## Pb4HfTiSn2O12 [I4mm]
HSEsol results
theoretical band gap: 3.35 eV

## MgZnNF [P-6m2]
HSEsol results
theoretical band gap: 1.00 eV

## ordered Si0.5Ge0.5 [P-3m1], (11-20) facet, d_slab = 5.9 Å, hydrogen termination
HSEsol results
theoretical band gap: 2.57 eV
experiment: Si0.5Ge0.5 (alloy, amorphous): optical gap = 1.45 eV (film, hydrogenated a-Si,Ge:H, about 50 at.% Ge, glow discharge, Tauc plot)

## ordered Sn0.5Ge0.5O2 [Cmmm]
HSEsol results
theoretical band gap: 2.74 eV

## ditantalum pentoxide (Ta2O5) [Cmmm], (010) facet, 13.1 Å thick film
DFT-PBE results
theoretical band gap: 0.96 eV
experiment: bulk Ta2O5 (phase not stated): band gap = 3.9 eV

## chalcopyrite AgGaSe2 [I-42d], (110) surface, 8.4 Å film
HSE06@PBE results
theoretical band gap: 2.37 eV
experiment: bulk AgGaSe2 (I-42d): band gap = 1.8 eV (powder, optical band gap)

## orthorhombic calcium metastannate
HSE06@PBE results
theoretical band gap: 4.40 eV
experiment: band gap = 4.4 eV (powder, diffuse reflectance)

## Bi2Sb2Se3Te2S [Pm]
r²SCAN+D3(BJ) results
theoretical band gap: 0.29 eV

## Sc2Pb, film, in (10-10) orientation,, around 9 Å in thickness
DFT-PBE results
theoretical band gap: 0.00 eV

## monoclinic hafnium(IV) oxide, (010) facet, 5.2 Å thick film
RPBE results
theoretical band gap: 1.82 eV
experiment: bulk HfO2 (monoclinic, P21/c): band gap = 5.7 eV

## P [Cmce]
PBE+D3(BJ) results
theoretical band gap: 0.00 eV
experiment: band gap = 0.33 eV (black phosphorus (orthorhombic), 4.4 K, scanning tunneling spectroscopy)

## ordered Mg0.5Zn0.5Te [P3m1], (11-20) facet, 11.0 Å thick film
HSE06@PBE results
theoretical band gap: 2.91 eV

## Si3H, freestanding sheet, H → Br in the outermost H layer
HSE06@PBE results
theoretical band gap: 1.32 eV

## vacancy-ordered double perovskite rubidium hexabromostannate(IV), (111) facet, 18.4 Å thick film
PBE0@PBE results
theoretical band gap: 3.22 eV

## magnesium silicon nitride (MgSiN2) [R-3m]
HSEsol results
theoretical band gap: 5.69 eV
experiment: MgSiN2 (wurtzite-type superstructure, orthorhombic, Pna21): band gap = 5.6 eV (powder, X-ray absorption and emission spectroscopy)

## CrCo3S4Br4, freestanding sheet
DFT-PBEsol results
theoretical band gap: 0.00 eV

## lead sulphite (PbSO3) [P21/m], (010) facet, 10.6 Å thick film
DFT (LDA) results
theoretical band gap: 2.99 eV

## InGaSeTe [P3m1], freestanding sheet, 2 ML
hybrid DFT (HSE06) results
theoretical band gap: 1.79 eV

## ordered Hf0.5Zr0.5Se2 [C2/m], freestanding sheet, 3 ML
PBE+D3(BJ) results
theoretical band gap: 0.26 eV

## stishovite (SiO2) [P42/mnm], (100) surface, 19.0 Å film
HSE06@PBE results
theoretical band gap: 6.39 eV
experiment: bulk SiO2 (P42/mnm): optical gap = 8.75 eV (single crystal, 290 K, optical absorption threshold)

## Pb3S2Se [Immm]
hybrid DFT (HSE06) results
theoretical band gap: 0.74 eV

## Al4Sb2AsBi [I-42m]
PW91 results
theoretical band gap: 0.65 eV

## L10 PtNi [P4/mmm]
DFT-PBE results
theoretical band gap: 0.00 eV
experiment: Pt0.5Ni0.5 (alloy, disordered fcc, Fm-3m): band gap = 0 eV (a metal, no gap)

## alpha-lithium metaborate, (010) facet, 4.4 Å thick film
HSE06@PBE results
theoretical band gap: 7.07 eV
experiment: bulk LiBO2 (P21/c): optical gap = 7.56 eV (vacuum-UV transmission cutoff)

## SrCu2Sb2 [P4/nmm], (100) facet, 6.8 Å thick film
DFT-PBEsol results
theoretical band gap: 0.00 eV
experiment: bulk SrCu2Sb2 (P4/nmm): band gap = 0 eV (a metal, no gap)

## theta-aluminum(III) oxide, (100) facet, 17.2 Å thick film
PBE+D3(BJ) results
theoretical band gap: 4.47 eV
experiment: bulk Al2O3 (θ, C2/m): band gap = 7.4 eV

## Li2SnN2 [P-3m1], (10-11) facet, 7.6 Å thick film
PBE0@PBE results
theoretical band gap: 2.64 eV

## CsRbPdCl6 [F-43m]
DFT (LDA) results
theoretical band gap: 0.86 eV

## rock-salt AgCl [Fm-3m], (001) surface, 16.8 Å film
DFT (r2SCAN) results
theoretical band gap: 1.52 eV
experiment: bulk AgCl (Fm-3m): band gap = 3.0 eV

## CSi7 [P3m1]
DFT-PBEsol results
theoretical band gap: 0.00 eV

## AlGa2N3 [P3m1]
HSEsol results
theoretical band gap: 3.57 eV
experiment: AlGa2N3 (alloy, P63mc): band gap = 4.09 eV (film, photoluminescence peak)

## In2PSb [Cm]
LAK results
theoretical band gap: 0.00 eV